[DFT-PBE] NbC2 (niobium dicarbide) in P6/mmm: cell volume per atom = 18.4 Å3/atom
[DFT-r2SCAN] Sc2MnCo5B2 in P4/mbm: cell volume per atom = 11.2 Å3/atom
[r2SCAN+rVV10] UO2(OH) in Cm: cell volume per atom = 11.4 Å3/atom
[DFT-r2SCAN] Co5Ni2P in Cmcm: cell volume per atom = 10.8 Å3/atom
[r2SCAN+D4] H2SeO4 in P2_12_12_1: cell volume per atom = 11.0 Å3/atom [experimental value: volume 11.54 Å³/atom (diffraction)]
[DFT-r2SCAN] CaNi3P6 in Pmma: cell volume per atom = 15.7 Å3/atom
[HSE06+D3] Na2LaBiTe4 in C2/m: cell volume per atom = 31.2 Å3/atom
[DFT-PBE] CaHg2 in Fd-3m: cell volume per atom = 26.4 Å3/atom
[r2SCAN+rVV10] PbYCl5 in Cc: cell volume per atom = 24.2 Å3/atom
[r2SCAN+D4] C3N3Cl3 in C2/c: cell volume per atom = 17.1 Å3/atom [experimental value: C3N3Cl3 (Pmmn): volume 21.63 Å³/atom (diffraction)]
[DFT-r2SCAN] RbSc2SbS5 in Fmmm: cell volume per atom = 24.8 Å3/atom
[LAK] Li4ZnP2 in R3m: cell volume per atom = 14.3 Å3/atom